{"formula": "NiAs-type palladium antimonide", "case": "pressurized to 2 GPa", "xc": "WC", "density of states within about 0.2 eV of the Fermi energy [states/eV per atom]": 0.453, "mean Fermi velocity ⟨v_F⟩ [10⁵ m/s]": 7.617}
{"formula": "Cu3Au-type MnPd3", "xc": "MACE-MPA-0 (machine-learned potential)", "longitudinal wave speed c_L in a polycrystal [km/s]": 4.628, "transverse elastic wave velocity in the polycrystal [km/s]": 2.361, "Θ_D (elastic) [K]": 316.6}
{"formula": "AlIn3Cu4O8", "sg": "P2/m", "xc": "PBEsol", "average volume per atom [A^3/atom]": 13}
{"formula": "TiHfPb2O6", "sg": "I4/m", "xc": "HSE06", "calculated electronic band gap [eV]": 3.5}
{"formula": "Al4SbP3", "sg": "P-43m", "case": "on the lattice of Al4AsP3", "xc": "HSE06@PBE", "calculated electronic band gap [eV]": 1.0}
{"formula": "niobium digermanide", "sg": "I4/mmm", "xc": "rSCAN", "remark": "doubtful: it includes the strain energy of another functional's geometry", "heat of formation [eV per atom]": -0.3, "lab value": "NbGe2 (P6222): formation enthalpy -20.8 kcal/mol (298 K)"}
{"formula": "zincblende gallium antimonide", "sg": "F-43m", "case": "uniaxial strain ∥ [111]: +3%", "xc": "r2SCAN", "minimum optical phonon frequency ω_min at the Γ point (imaginary modes negative) [1/cm]": 211.9}
{"formula": "NiFe3B4", "sg": "Pmn21", "xc": "SevenNet-0 (machine-learned potential)", "polycrystalline shear modulus in the Voigt-Reuss-Hill approximation [GPa]": 81.49, "Hill-averaged Young's modulus [GPa]": 220.1}
{"formula": "Ni3Pt", "sg": "Pmmm", "case": "uniaxial strain ∥ [010]: +1.6%", "xc": "PBEsol", "average volume per atom [A^3/atom]": 12}
{"formula": "VSi", "sg": "Cmmm", "xc": "MACE-MPA-0 (machine-learned potential)", "average volume per atom [A^3/atom]": 13}
{"formula": "ordered Na0.5Li0.5H", "sg": "P4/mmm", "case": "(001) biaxial strain, ε_∥ = +2%, ε_⊥ = 0", "xc": "GW (G₀W₀@PBE)", "calculated electronic band gap [eV]": 5.7}
{"formula": "MoCrN2", "sg": "P63/mmc", "case": "+1.2% biaxial strain parallel to (0001)", "xc": "LDA (VWN)", "density of states within about 0.2 eV of the Fermi energy [states/eV per atom]": 0.636}
{"formula": "half-Heusler ScNiSb", "sg": "F-43m", "xc": "MACE-MPA-0 (machine-learned potential)", "remark": "without LO-TO splitting", "highest Γ-point phonon frequency [1/cm]": 234}
{"formula": "MgLi2Sb2O7", "sg": "I4/mmm", "case": "pressurized to 9 GPa", "xc": "PBE", "ΔV/V [%]": -8.192}
{"formula": "Pb2Ag5O6", "sg": "P-31m", "xc": "PBEsol", "average volume per atom [A^3/atom]": 15, "lab value": "volume 15.03 Å³/atom (diffraction)"}
{"formula": "Sn2AlAgNa4", "sg": "C2/m", "case": "uniaxial strain ∥ [001]: +2%", "xc": "PBEsol", "lattice parameter a [Å]": 7.788, "unit-cell parameter b [Å]": 9.519, "unit-cell edge length c [Å]": 5.665, "crystal density [g/cc]": 3.674, "⟨d_NN⟩ [Å]": 2.953, "minimum first-shell distance around Ag [Å]": 2.761}
{"formula": "AlTi6SiC4", "sg": "P-6m2", "case": "+3% biaxial strain parallel to (0001)", "xc": "r2SCAN", "remark": "doubtful: the average over energy may be far from the value at the Fermi level itself, and can even change the other way", "density of states within about 0.4 eV of the Fermi energy [states/eV per atom]": 0.302}
{"formula": "wurtzite ZnTe", "sg": "P63mc", "xc": "Stillinger-Weber (force field)", "remark": "without LO-TO splitting", "highest Γ-point phonon frequency [1/cm]": 280, "lab value": "ZnTe (zinc blende, F-43m): highest zone-centre phonon 177 cm⁻¹ (single crystal, 300 K, off-resonance Raman)"}
{"formula": "ordered Sn0.125Si0.875", "sg": "P-43m", "case": "-0.5% biaxial strain parallel to (001)", "xc": "PET-OMAD-S (machine-learned potential)", "minimum optical phonon frequency ω_min at the Γ point (imaginary modes negative) [1/cm]": 80.76}
{"formula": "AlGa2P3", "sg": "P3m1", "xc": "PBEsol", "average volume per atom [A^3/atom]": 20}
{"formula": "ordered Mg0.5Cd0.5F2", "sg": "Cmmm", "case": "+1% biaxial strain parallel to (001)", "xc": "PBE", "total energy per atom referenced to zero strain [meV per atom]": 1.228, "direction-averaged in-plane stress σ_ip (positive for tension) [GPa]": 1.387}
{"formula": "ZnCdGa4O8", "sg": "F-43m", "case": "-1.5% biaxial strain in the (001) plane", "xc": "SevenNet-l3i5 (machine-learned potential)", "average volume per atom [A^3/atom]": 11}
{"formula": "GaAgSSe", "case": "free-standing 2D crystal, constrained to the InGaSSe lattice", "xc": "HSEsol", "remark": "doubtful: this k-mesh is coarse for a metal", "work function Φ [eV]": 5.0}
{"formula": "rhombohedral Sb", "sg": "R-3m", "case": "-0.5% biaxial strain in the (0001) plane", "xc": "PET-OMAD-S (machine-learned potential)", "average volume per atom [A^3/atom]": 30, "lab value": "unstrained Sb (R-3m): volume 29.96 Å³/atom (4 K, diffraction)"}